First-principles data

* ReCoGe in P63/mmc: PET-OMat-S (machine-learned potential) V/N 13.2 Å³ per atom
* TiMoSi2C4 in P3m1, at 4 GPa: vdW-DF2 V/N 12.1 Å³ per atom
* Sc2InAl2N5 in R3m: SOGGA V/N 10.3 Å³ per atom
* indium monoantimonide (InSb) in Cmcm, +3.6% biaxial strain parallel to (010): r²SCAN-L V/N 30.5 Å³ per atom; vs measured: unstrained InSb (F-43m): volume = 34.12 Å³/atom (diffraction)
* ZnGa2O4 in Cmcm: r²SCAN V/N 9.5 Å³ per atom
* elemental silicon (Si) in C2/m, pressure: 1 GPa: EDIP (force field) V/N 21.1 Å³ per atom; vs measured: Si (Fd-3m) at ambient pressure: volume = 20.02 Å³/atom (diffraction)
* HfAlSe in P4/nmm: vdW-DF3-opt2 V/N 19.1 Å³ per atom
* cubic antiperovskite Ca3GeO in Pm-3m, pressure: 8 GPa: BLYP V/N 19.5 Å³ per atom; vs measured: Ca3GeO (Pm-3m) at ambient pressure: volume = 21.14 Å³/atom (diffraction)
* Ba2CoAuN in P4/mmm: r²SCAN V/N 23.4 Å³ per atom
* Rb2TeO2F4 in I4/m, uniaxially strained by -0.8% along [001]: PBEsol V/N 19.3 Å³ per atom
* chalcopyrite CuInSe2 in I-42d, +1.6% biaxial strain in the (110) plane: HSE06 V/N 25.3 Å³ per atom; vs measured: unstrained CuInSe2 (I-42d): volume = 24.30 Å³/atom (293 K, diffraction)
* InSnF5 in Immm: vdW-DF V/N 22.3 Å³ per atom
* Ta2Nb2AsN3 in Pmm2, -0.8% biaxial strain parallel to (001): MACE-MPA-0 (machine-learned potential) (remark: doubtful: it relaxed to a cell whose proportions differ from the given one's by over 8%) V/N 12.6 Å³ per atom
* Hf4TiS6Se4 in P3m1: PET-OMat-S+D3(BJ) (machine-learned potential) V/N 22.0 Å³ per atom
* NbMoV4 in I-4m2: PBEsol V/N 14.3 Å³ per atom
* La2TeSeF2 in Amm2: HSE06 V/N 22.7 Å³ per atom
* Cd2PbHgSTe3 in Pm: HSE06 V/N 35.5 Å³ per atom
* YAgSi in P-62m: OFR2 V/N 19.5 Å³ per atom
* K2SnH6 in P-3m1: PBEsol V/N 13.8 Å³ per atom
* In2GaN3 in Pm: r²SCAN V/N 14.1 Å³ per atom
* tetragonal potassium metaniobate, uniaxially strained by -1% along [001]: r²SCAN V/N 12.9 Å³ per atom; vs measured: unstrained KNbO3 (P4mm): volume = 12.98 Å³/atom (diffraction)
* Ca2PtSe in P4/mmm: PET-MAD-S 1.6+D3(BJ) (machine-learned potential) V/N 24.7 Å³ per atom
* SrCa3Te2S2 in Cmmm, +0.75% biaxial strain parallel to (001): PET-MAD-S 1.6 (machine-learned potential) V/N 29.3 Å³ per atom
* In5Al3N8 in Cm: PBEsol V/N 13.4 Å³ per atom
* GaAlAsSb in Pmm2, -0.5% biaxial strain parallel to (001): r²SCAN V/N 25.8 Å³ per atom
* CrSn2 in I4/mmm: SCAN V/N 18.3 Å³ per atom; vs measured: CrSn2 (Fddd): volume = 19.68 Å³/atom (diffraction)
* Pd3In in R-3m: PET-OMat-S (machine-learned potential) V/N 16.4 Å³ per atom
* H4SnNI3 in R3: PBEsol V/N 25.7 Å³ per atom
* BiSbAs2 in R3m: r²SCAN+rVV10 V/N 28.2 Å³ per atom
* LaPt2GaGe in I4mm: r²SCAN V/N 19.6 Å³ per atom
* LaAg2Ga2 in I4/mmm: HSE06 V/N 21.3 Å³ per atom
* SrCa2O3 in P-3m1, pressure: 12 GPa: LDA V/N 12.9 Å³ per atom